Calculated properties

tetragonal ZrTiPd (P4/nmm), Hf-on-Zr substitution (HfZr), 1 out of 8 | PET-MAD-S 1.6 (machine-learned potential) | substitution energy -0.04 eV
In3AlP2As2 (C2), neutral As vacancy, 32-atom cell | r2SCAN | mean outward NN displacement Δr around the defect -0.167 Å | maximum displacement of a host atom from its unrelaxed position 0.717 Å
orthorhombic Hf$_{2}$TiN (Immm), (010) surface, 4.1 Å thick layer | PBEsol | WF 3.38 eV
hexagonal ZrCo$_{6}$Si$_{6}$ (P6/mmm), (10-11) surface, 11.0 Å thick layer | WC | WF 4.86 eV
tetragonal Zr$_{3}$Te$_{2}$ (I4/mmm), Se-on-Te substitution (SeTe), 1 out of 10 | r²SCAN+D3(BJ) | substitution energy -0.84 eV
Ti$_{2}$AlN MAX phase, Co-on-Ti substitution (CoTi), 1 out of 16 | rMS-RPBEl (remark: doubtful: it includes the strain energy of another functional's geometry) | substitution energy 2.54 eV
tetragonal Ta$_{4}$FeCo (I422), neutral Co-site vacancy (VCo), vs. pure elements, 24 atoms/cell | PBEsol | E$_{f}$ 2.83 eV
hexagonal In$_{3}$As$_{2}$Sb (P6$_{3}$mc), Si-on-As substitution (SiAs) (site 1 of 2), 1 out of 12 | PBEsol | substitution energy 1.12 eV
tetragonal KLiS (P4/nmm), (100) surface, 4.3 Å thick layer | PBEsol | γ$_{surf}$ 0.37 J/m²
rhombohedral silicon carbide (R3m), freestanding sheet, 1L | rVV10 | harmonic mean of the directional hole effective masses 0.493 m0
orthorhombic ordered Ga$_{0.625}$Al$_{0.375}$P (Pmm2), neutral P-site vacancy (VP) (site 2 of 5), simulation box of 32 atoms | r2SCAN (remark: doubtful: the moment doesn't fit the electron count, so bands are partly filled on this k-mesh) | computed largest E$_{g}$ near the Fermi energy 0.534 eV | computed HOMO-LUMO energy gap ΔE$_{HL}$ 0.000 eV
In4GaN5 (R3m), neutral N vacancy (site 3 of 5), 30-atom cell | HSE06 (remark: doubtful: the k-mesh, or the interpolation on it, may be too coarse) | computed largest E$_{g}$ near the Fermi energy 1.020 eV | total spin moment m$_{s}$ of the cell 0.500 μB [lab value: Ga0.2In0.8N (alloy, P63mc): band gap 0.98 eV (film, 10 K, photoluminescence)]
cubic Y$_{4}$Ir$_{7}$Ge$_{6}$ (Im-3m), neutral Ir interstitial (Ir$_{\mathrm{i}}$), vs. pure elements, 34 atoms/cell | MS-PBEl (remark: doubtful: it includes the strain energy of another functional's geometry) | E$_{f}$ 3.92 eV
fluorite-type mercuric fluoride, (110) surface, 15.7 Å thick layer | BEEF-vdW | ionization energy 7.67 eV
orthorhombic Ti$_{2}$WMoTe$_{8}$ (Pmm2), Nb-on-Mo substitution (NbMo), 1 out of 4 | r²SCAN+rVV10 | electronic DOS in a window of about ±0.4 eV centered on the Fermi energy 0.639 states/eV per atom
TiS (P63/mmc), O substituting for S, 1 in 18 | r2SCAN | electronic DOS in a window of about ±0.4 eV centered on the Fermi energy 0.614 states/eV per atom